## cubic calcium difluoride [Fm-3m], under uniaxial strain of +1.5% in the [001] direction
PET-MAD-S 1.6 (machine-learned potential) results
atomic volume: 13.6 Å^3/atom
expt.: unstrained CaF2 (Fm-3m): volume 13.59 Å³/atom (diffraction)

## chalcopyrite magnesium germanium diphosphide
GGA-PBEsol results
D_calc: 3.009 g/cm3
mean NN distance: 2.380 Å
a-axis length: 5.768 Å
c: 10.54 Å
avg. NN distance at the P site (4 neighbors): 2.432 Å
expt.: MgGeP2 (sphalerite, F-43m): density 2.92 g/cm³ (298 K, X-ray)

## C54 niobium disilicide [Fddd]
GGA-PBE results
mean density of states in a window of roughly ±0.2 eV centred on EF: 0.331 states/eV per atom

## tetragonal indium metal [I4/mmm], under uniaxial strain of -1.2% in the [100] direction
GGA-PBEsol results
EPC constant λ: 0.929
electronic mean free path ℓ at 300 K: 9.440 nm
expt.: unstrained In (fct, I4/mmm): electron–phonon coupling constant 0.834 (tunnelling spectroscopy)

## trigonal TiTa₃Al₂C₂ [P3m1], at the lattice parameters of TiW₃Al₂C₂
GGA-PBEsol results
mean density of states in a window of roughly ±0.2 eV centred on EF: 0.309 states/eV per atom

## Zn2SSe [P3m1], -0.8% biaxial strain in the (0001) plane
HSE06@PBE results
theoretical minimum direct band gap: 2.644 eV

## CuAu-ordered GaAlN₂
r²SCAN results
average electron effective mass: 0.26 m_e

## tetragonal LiBeP [P4/nmm]
PET-OMat-S (machine-learned potential) results
mean κ_lat (T = 300 K): 8.370 W/(m·K)
κph(300 K) perpendicular to the c axis: 10.17 W/(m·K)
phonon thermal conductivity along the c-axis at 300 K: 4.765 W/(m·K)
isotopically pure lattice thermal conductivity κ_pure at 300 K, averaged over x, y and z: 8.480 W/(m·K)

## C15 YIr₂
GGA-PBE results
mean density of states in a window of roughly ±0.2 eV centred on EF: 0.609 states/eV per atom

## cubic MoSTe [F-43m]
PET-OMAD-S (machine-learned potential) results
remark: without LO-TO splitting
highest Γ-point phonon frequency: 424 cm^-1

## V [Im-3m], -1% biaxial strain in the (001) plane
GGA-PBEsol results
ρλ perpendicular to the c-axis: 3.340 10⁻¹⁶ Ω m²
c-axis resistivity–mean free path product: 3.386 10⁻¹⁶ Ω m²
elastic strain energy: 1.852 meV per atom
half-trace of the in-plane stress tensor (compression negative): -2.660 GPa

## zinc-blende aluminium antimonide, under 0.5 GPa
WC results
atomic volume: 29.3 Å^3/atom
expt.: AlSb (F-43m) at ambient pressure: volume 28.86 Å³/atom (diffraction)

## fluorite-type PtGa₂ [Fm-3m], under biaxial strain of -2% in the (110) plane
GGA-PBEsol results
EPC constant λ: 0.688
electronic mean free path ℓ at 300 K: 7.544 nm

## anatase titanium(IV) oxide [I4₁/amd]
PET-MAD-S 1.6 (machine-learned potential) results
mean κ_lat (T = 300 K): 8.614 W/(m·K)
κph(300 K) perpendicular to the c axis: 10.54 W/(m·K)
phonon thermal conductivity along the c-axis at 300 K: 4.757 W/(m·K)
isotopically pure lattice thermal conductivity κ_pure at 300 K, averaged over x, y and z: 8.639 W/(m·K)
expt.: TiO2 (I41/amd): thermal conductivity 13.9 W/(m K) (film, 345 nm, in the basal plane, 295 K, beam-offset time-domain thermoreflectance), thermal conductivity 4.3 W/(m K) (film, 345 nm, along c, 295 K, time-domain thermoreflectance); TiO2 (anatase, I41/amd): thermal conductivity 5.7 W/(m K) (300 nm polycrystalline sputtered film, through-thickness, electrical conductivity below 3 S/m, pulsed light heating thermoreflectance)

## hexagonal nickel monoantimonide
LDA results
mean density of states in a window of roughly ±0.2 eV centred on EF: 0.508 states/eV per atom

## fluorite-type platinum dialuminide [Fm-3m], under 3 GPa
r²SCAN results
theoretical band gap: 0.00 eV
expt.: PtAl2 (Fm-3m) at ambient pressure: band gap 0 eV (a metal, no gap)